- LuInSc2Tl4Se8 (C2/m): r2SCAN mean atomic volume 27.0 A^3/atom
- alpha-boron trioxide, -1.5% strain applied along the [0001] axis: HSE06@PBE theoretical energy gap 8.56 eV; vs measured: unstrained B2O3 (α, hexagonal, P3121): band gap 9.0 eV
- C4H8N2O2Se (P-1), at a pressure of 4.5 GPa: HSE06+D3 theoretical energy gap 3.02 eV
- Ta5VPtSb (Pmm2): PBEsol density of states N(E) averaged over approximately E_F ± 0.2 eV 1.276 states/eV per atom, degree of spin polarisation around E_F 1.71 %, shear modulus (VRH average) 64.82 GPa, VRH-averaged elastic modulus E 176.6 GPa, max. atomic spin moment m_s 0.597 Bohr magnetons, Voigt-Reuss-Hill Poisson ratio ν_VRH 0.362
- ordered NbPdSi0.75Ge0.25 (Pm), -2.4% strain applied along the [010] axis: PBEsol density of states N(E) averaged over approximately E_F ± 0.4 eV 0.560 states/eV per atom, energy difference ΔE with respect to the unstrained lattice 3.561 meV per atom, uniaxial stress (tension positive) -3.165 GPa
- Co2FeAl (Fm-3m): HSE06 density of states N(E) averaged over approximately E_F ± 0.2 eV 0.182 states/eV per atom, degree of spin polarisation around E_F 50.88 %, max. atomic spin moment m_s 3.153 Bohr magnetons; vs measured: CoFe0.5Al0.5 (Pm-3m): ordered moment 2.68 μB (film, 10 nm, for Fe, 300 K, XMCD sum rules)
- Bi6O8Se (R-3): r2SCAN lowest photon energy hν with α ≥ 10 μm⁻¹ 2.832 eV, spectral reflectance at 589 nm 23.16 %, n at 589 nm 2.856, imaginary part of the refractive index at 589 nm 0.000, n at 193 nm 1.743, imaginary part of the refractive index at 193 nm 1.475
- ordered In0.75Ga0.25As (I4/mmm), at a pressure of 1.5 GPa: r2SCAN+D3(BJ) density of states N(E) averaged over approximately E_F ± 0.2 eV 0.524 states/eV per atom
- Ge2Si2C (Imm2), under biaxial strain of -3.6% in the (100) plane, other dimensions fixed: r2SCAN density of states N(E) averaged over approximately E_F ± 0.2 eV 0.047 states/eV per atom, energy difference ΔE with respect to the unstrained lattice 39.53 meV per atom, avg. in-plane stress (+ = tension) -11.13 GPa
- Zn3Al3Si2TaO14 (P321): HSE06 theoretical energy gap 5.08 eV
- Mn3Ga5 (Pmmm): SevenNet-l3i5 (machine-learned potential) shear modulus (VRH average) 21.98 GPa, VRH-averaged elastic modulus E 59.53 GPa, Voigt-Reuss-Hill Poisson ratio ν_VRH 0.354, polycrystalline P-wave velocity 3.598 km s⁻¹, speed of sound (shear waves, polycrystal) 1.709 km s⁻¹, θ_D from elastic constants 236.6 K
- C14H14N4O6 (P-1): G0W0+BSE exciton binding energy (lowest direct state) 1.508 eV, RI at 589 nm (incl. excitons) 1.751
- V2MoNi (P4/mmm): PBEsol θ_D from elastic constants 452.6 K
- In2ZrC (P63/mmc): HSE06 bulk modulus 86 GPa
- La2NiAs (Pnma): SevenNet-0 (machine-learned potential) shear modulus (VRH average) 17.17 GPa, VRH-averaged elastic modulus E 46.88 GPa, Voigt-Reuss-Hill Poisson ratio ν_VRH 0.365, polycrystalline P-wave velocity 3.450 km s⁻¹, speed of sound (shear waves, polycrystal) 1.589 km s⁻¹, θ_D from elastic constants 182.0 K
- PtAu4In (P-6m2): LDA density of states N(E) averaged over approximately E_F ± 0.2 eV 0.388 states/eV per atom